First-principles data

According to PBE, HfSi$_{2}$N$_{4}$ (Cc) (-2.4% uniaxial strain parallel to [100]) has a conduction-band effective mass of 0.50 m_e.
According to MACE-MPA-0 (machine-learned potential), GeZn$_{3}$O$_{4}$ (P4/mmm) has a bulk modulus B of 141 GPa.
According to WC, Ru$_{2}$PtAg (P3m1) (biaxially strained by +3% in the (0001) plane, cell otherwise fixed) has a DOS near E$_{F}$ (about ±0.4 eV) of 0.776 states/eV per atom.
At the PBE level, Ta2O5 (Cmmm) (+1.5% shear strain between [010] and [100]) (remark: doubtful) shows a conduction-band effective mass of 0.41 m_e.
According to MACE-MPA-0 (machine-learned potential), HfGeO$_{4}$ (P$\bar{4}$m2) (remark: without LO-TO splitting) has a highest optical phonon frequency at Γ of 708 cm-1.
According to PBEsol, Cd$_{2}$SeTe (P$\bar{4}$m2) (remark: without LO-TO splitting) has a highest optical phonon frequency at Γ of 168 cm-1.
At the PET-OMAD-S (machine-learned potential) level, Ta$_{2}$VMoP$_{4}$ (Pm) (-2% uniaxial strain parallel to [010]) shows an atomic volume of 14.6 Å³ per atom.
At the PBE level, RuCoNi$_{2}$Si$_{8}$ (R3m) (6 GPa) shows a theoretical energy band gap of 0.00 eV.
According to r2SCAN, NaCl-type LaSb has an atomic volume of 35.3 Å³ per atom. Experimentally, it has a volume of 34.35 Å³/atom (diffraction).
According to vdW-DF-C09, Ge$_{2}$N$_{2}$O (Cmc2$_{1}$) (-1.5% [001] uniaxial strain, lateral dimensions fixed) has a conduction-band effective mass of 0.32 m_e.
At the r2SCAN level, Ge$_{3}$Si$_{5}$ (Amm2) shows a lattice constant a of 3.904 Å, a unit-cell parameter b of 7.803 Å, a unit-cell parameter c of 11.02 Å, a volumetric mass density of 3.544 g/cm³, an average nearest-neighbor distance ⟨d$_{NN}$⟩ of 2.377 Å and a shortest center-to-vertex distance in the Ge coordination polyhedron of 2.388 Å.
According to SevenNet-l3i5 (machine-learned potential), a sheet of SrBiO$_{2}$F has an enthalpy of formation of -2.28 eV per atom.
According to GFN1-xTB (tight binding), Ge5C (P-62m) (-1% biaxial strain in the (0001) plane) has a DOS near E$_{F}$ (about ±0.4 eV) of 0.056 states/eV per atom, a strain-induced change in total energy of 2.409 meV per atom and an average in-plane stress (tensile positive) of -2.020 GPa.
According to WC, Hf$_{2}$CoCuSn$_{2}$ (P3m1) (remark: doubtful) has a DOS near E$_{F}$ (about ±0.2 eV) of 0.153 states/eV per atom.
According to r2SCAN, TiNbCo$_{6}$ (P4/mmm) has a DOS near E$_{F}$ (about ±0.2 eV) of 0.798 states/eV per atom.
According to PBEsol, Li$_{3}$SbO$_{4}$ (I4/mmm) (biaxially strained by +1.6% in the (001) plane) has a strain perpendicular to the (001) plane of -1.384 %.
At the PBEsol level, cubic perovskite CsCdF3 (No. 221) (+2% biaxial strain in the (001) plane, other dimensions held) (remark: doubtful) shows a hole effective mass (harmonic mean over directions) of 0.994 m_e.
According to r2SCAN+D3(BJ), CdHgS$_{2}$ (P3m1) has a theoretical smallest direct gap of 0.585 eV.
At the PET-OMat-S (machine-learned potential) level, PbGe$_{4}$Se$_{5}$ (I4/mmm) shows a lowest q = 0 optical phonon frequency ν$_{opt}$ (minus sign if imaginary) of -109.1 cm-1.
According to PET-MAD-S 1.6 (machine-learned potential), 4H-Au (P63/mmc) (started as P63/mmc) has a structural energy difference ΔE relative to the fcc phase of 9.42 meV per atom.
At the PBEsol level, GeC$_{7}$ (P$\bar{4}$3m) (biaxially strained by -1% in the (001) plane) shows a hole effective mass (harmonic mean over directions) of 0.341 m_e, a strain-induced change in total energy of 3.510 meV per atom and an average in-plane stress (tensile positive) of -8.155 GPa.
At the PBEsol level, ScAlO$_{3}$ (R3) (biaxially strained by -1% in the (0001) plane) shows a theoretical smallest direct gap of 4.523 eV.
According to r2SCAN+rVV10, SnMo2Te6 (P-3m1) (remark: doubtful: the average over energy may be far from the value at the Fermi level itself, and can even change the other way) has a DOS near E$_{F}$ (about ±0.2 eV) of 0.588 states/eV per atom.
According to PBE, Ti$_{5}$C$_{2}$N$_{3}$ (I4/mmm) has a DOS near E$_{F}$ (about ±0.2 eV) of 0.354 states/eV per atom.